Simulation summary

Within MACE-MPA-0 (machine-learned potential), Ta2NbCN2 (space group Pm) (under uniaxial strain of +0.75% in the [010] direction) is found to have an atomic volume of 11.7 Å3/atom. Within r2SCAN meta-GGA, ScInO3 (space group R3c) is found to have a computed band-gap energy of 3.52 eV. Within DFT (PBEsol), nickel cadmium oxide (NiCdO4) (space group Amm2) is found to have a DOS within ~0.2 eV of E_F of 0.487 states/eV per atom, a spin polarization near the Fermi level of -9.89 % and a largest local spin magnetic moment μ_spin of 0.084 Bohr magnetons. berlinite AlPO4 (space group P3221) was studied in DFT (PBE), where its a-axis length equals 5.055 angstrom, its unit cell dimension c equals 11.16 angstrom, its D_calc equals 2.459 g/cm3 and its average nearest-neighbor distance ⟨d_NN⟩ equals 1.578 angstrom. In the lab, it shows a = 4.943, c = 10.948 Å (berlinite, 293 K) and a density of 2.63 g/cm³ (berlinite (trigonal), from lattice parameters). Within DFT-LDA, a sheet of ordered Zr0.5Ti0.5Se2 (under an in-plane biaxial strain of -1%) (remark: doubtful: the k-mesh, or the interpolation on it, may be too coarse) is found to have a workfunction of 5.45 eV. Within PBE+D3(BJ), PtOS (space group P4/nmm) is found to have an atomic volume of 12.6 Å3/atom. A sheet of MoS2 (molybdenum disulphide) was studied in HSE06@PBE, where its computed E_g (direct) equals 2.335 eV. Within DFT-LDA, BP (space group P63/mmc) (+1% uniaxial strain along [1-100]) is found to have an atomic volume of 15.5 Å3/atom. Measurements on unstrained BP (F-43m) find a volume of 11.68 Å³/atom (diffraction). Within MACE-MPA-0+D3(BJ) (machine-learned potential), B2AsSb (space group R3m) (uniaxial strain ∥ [0001]: +2%, transverse dimensions constant) is found to have an energy relative to the unstrained structure of 4.936 meV atom⁻¹ and a σ_uniaxial (tensile > 0) of 4.872 GPa. Within DFT (PBEsol), Ti2O3 (titanium(III) oxide) (space group R-3c) (in the V2O3 lattice) is found to have an average nearest-neighbor distance ⟨d_NN⟩ of 1.940 angstrom and an average distance from the Ti site to its 6 nearest neighbors of 1.977 angstrom. cesium lithium gallium iodide (Cs2LiGaI6) (space group P4/mmm) was studied in r²SCAN+D4, where its computed band-gap energy equals 0.00 eV. Within revPBE+D3(BJ), PbCdSSe (space group R3m) is found to have an average electron effective mass of 0.22 m0. iridium zirconium phosphide (IrZrP2) (space group P4/nmm) was studied in DFT (PBEsol), where its formation enthalpy equals -0.88 eV/atom. Within DFT (PBEsol), CsCl-type RbI (space group Pm-3m) (-2% biaxial strain in the (001) plane) is found to have an energy relative to the unstrained structure of 4.074 meV atom⁻¹ and a ⟨σ_∥⟩ (tension positive) of -0.731 GPa. ordered PbHf0.5Ti0.5O3 (space group Pmm2) (+0.5% equibiaxial strain in (001)) was studied in PET-MAD-S 1.6 (machine-learned potential) (remark: without LO-TO splitting), where its highest optical phonon frequency at Γ equals 706 cm^-1. ordered W0.5Mo0.5S0.75Se1.25 (space group Pm) ((001) in-plane biaxial strain of +2.4%, no out-of-plane cell relaxation) was studied in GFN1-xTB (tight binding), where its directional harmonic mean hole mass ⟨1/m_h*⟩⁻¹ equals 1.013 m0, its energy relative to the unstrained structure equals 12.06 meV atom⁻¹ and its ⟨σ_∥⟩ (tension positive) equals 4.187 GPa.